Computed values

PW91 gives a sheet of hafnium(IV) telluride (HfTe2) (+3% in-plane biaxial strain) a lowest optical phonon at the zone centre (negative if imaginary) of 76.61 cm⁻¹.
MACE-MPA-0 (machine-learned potential) gives AlCo2Pt [Pmmm] ((100) plane strained biaxially by +1.6%) an energy relative to the unstrained cell of 8.220 meV/atom and a mean in-plane stress, positive in tension of 6.301 GPa.
DFT (PBE) predicts that Ag3Fe [Pm-3m] (remark: not the ground state) has a net magnetic moment of 0.7 μB/atom.
MACE-MPA-0+D3(BJ) (machine-learned potential) predicts that AlBN2 [Pmn21] has a volume of 8 Å³/atom.
PET-OMat-S (machine-learned potential) predicts that GaInLa [P-6m2] ((10-10) plane strained biaxially by -1.5%) has an energy relative to the unstrained cell of 3.862 meV/atom and a mean in-plane stress, positive in tension of -1.538 GPa.
Measurements on NdCoO3 (Pm-3m) find a volume of 10.72 Å³/atom (diffraction). DFT (PBE) predicts that cubic perovskite neodymium cobalt oxide [Pm-3m] has a volume of 11 Å³/atom.
DFT-LDA gives cubic perovskite cesium thallium trichloride [Fm-3m] (+3% strain applied along the [111] axis) (remark: doubtful) a shortest distance from Cs to its first shell of neighbours of 3.714 Å and a longest distance from Cs to its first shell of neighbours of 4.062 Å.
DFT (r2SCAN) predicts that Bi2Na3 [C2/c] (+2.4% strain applied along the [100] axis) (remark: doubtful) has a density of states within about 0.2 eV of the Fermi level of 0.290 states/eV per atom.
GFN1-xTB (tight binding) predicts that zinc-blende Sn0.5Ge0.5 has a volume of 28 Å³/atom.
PBE+U predicts that AgF6Mn3O2 [P21/c] has a volume of 13 Å³/atom.
DFT (PBEsol) gives ordered Si0.5Ge0.5 [Pmma] ((010) plane strained biaxially by -1%) a lowest optical phonon at the zone centre (negative if imaginary) of 89.62 cm⁻¹.
r²SCAN+rVV10 gives Ti3Ag5 [P4/mmm] a density of states within about 0.2 eV of the Fermi level of 0.539 states/eV per atom, a spin polarisation near the Fermi level of 5.86 % and a largest spin moment on one atom of 0.816 μB.
DFT (PBEsol) predicts that AgLi2Pb [F-43m] has a lowest optical phonon at the zone centre (negative if imaginary) of 109.4 cm⁻¹.
PW91 predicts that a sheet of ordered MoSe0.5S1.5 has a mean electron effective mass of 0.52 m_e.
DFT (r2SCAN) predicts that ordered Zn0.5Cd0.5Ga0.5Al1.5O4 [R3m] ((0001) plane strained biaxially by +1.5%) has a volume of 10 Å³/atom.
DFT (PBEsol) predicts that CdAl4 [R-3m] (-1% uniaxial strain along [11-20]) has a lattice constant c of 36.44 Å, a density of 4.214 g/cm³, a mean distance to the nearest neighbour of 2.837 Å, a shortest distance from Al to its first shell of neighbours of 2.819 Å, a longest distance from Al to its first shell of neighbours of 3.128 Å and a mean transverse strain of 0.455 %.
DFT (r2SCAN) gives HfN3Nb2 [P2/m] a volume of 11 Å³/atom.
GFN1-xTB (tight binding) predicts that zinc-blende copper monobromide (-0.8% strain applied along the [110] axis) has an energy relative to the unstrained cell of 0.170 meV/atom and a uniaxial stress, positive in tension of -0.262 GPa.
Measurements on Sn3N4 (γ, spinel, Fd-3m) find a band gap of 1.55 eV. HSE06@PBE predicts that tritin tetranitride (Sn3N4) [P31c] has a calculated smallest direct gap of 1.182 eV.
DFT (PBEsol) gives AsIn2N [P-4m2] a volume of 21 Å³/atom.
DFT (PBEsol) gives Cu4ClI3 [Cm] (+5.4% shear strain between [001] and [010]) a mean distance to the nearest neighbour of 2.444 Å, a shortest distance from Cl to its first shell of neighbours of 2.328 Å and a longest distance from Cl to its first shell of neighbours of 2.422 Å.
DFT (PBEsol) predicts that Se8SnTi3 [P-4] has a volume of 27 Å³/atom.
DFT (PBE) gives AgCaNiP2 [I-4m2] (remark: doubtful: it includes the strain energy of another functional's geometry) a formation energy of -0.5 eV/atom.
DFT (PBE) predicts that vacancy-ordered double perovskite potassium hexabromostannate(IV) [Fm-3m] ((110) plane strained biaxially by -1%) has a calculated smallest direct gap of 1.180 eV.